Simulation summary

According to HISS, CaBa3Si8 [R32, no. 155] has a directionally averaged hole effective mass (harmonic mean) of 0.261 mₑ, a polycrystalline shear modulus in the Voigt-Reuss-Hill approximation of 41.34 GPa, a VRH Young's modulus of 101.8 GPa, a highest phonon frequency at q = 0 for the cell used in the calculation of 419.7 1/cm, a BaSi2–CaSi2 mixing energy (P4332 endmembers as reference) of 2.734 meV atom⁻¹ and a Poisson's ratio (Voigt–Reuss–Hill average) of 0.231.
At the r2SCAN level, Pt3PdZn2Si4 [C2, no. 5] shows a density ρ of 9.673 g/cm3, a mean distance to the closest neighbouring atom of 2.457 angstrom, a lattice parameter a of 8.943 angstrom, a unit-cell parameter b of 6.851 angstrom, a c-axis length of 5.499 angstrom and an angle between the a and c axes of the conventional cell of 107.7 °.
According to r2SCAN, PdP2 [C2/c, no. 15] (-1.6% uniaxial strain parallel to [001]) has an average volume per atom of 16.7 Å³/atom.
According to HSE06, Sn2Rh [I4/mcm, no. 140] has an average volume per atom of 19.4 Å³/atom. Experimentally, it has a volume of 19.37 Å³/atom (diffraction).
According to PET-OMat-S (machine-learned potential), TiScSi [P4/nmm, no. 129] has a lowest zone-center optical phonon frequency (negative if imaginary) of 153.8 1/cm.
According to SCAN+rVV10, Pt2MgSi [I4/mmm, no. 139] has an E_f of -0.75 eV per atom.
At the HSE06 level, Ti3AlN4 [Pm-3m] (remark: doubtful: it includes the strain energy of another functional's geometry) shows an E_f of -1.63 eV per atom.
According to PBEsol, Zn5TiSb [P4/mmm, no. 123] has an average volume per atom of 16.9 Å³/atom.